First-principles data

- CsGeB₃O₇ (Pna2₁, orthorhombic), at the r²SCAN equilibrium geometry: G₀W₀@r²SCAN calculated smallest direct gap 8.30 eV [expt.: band gap = 5.76 eV]
- Li₂O (Fm3̄m, cubic): optB88-vdW stiffness matrix element C33 208 GPa, stiffness matrix element C44 60.5 GPa, stiffness matrix element C66 60.5 GPa [expt.: C44 = 59 GPa (300 K, inelastic neutron scattering)]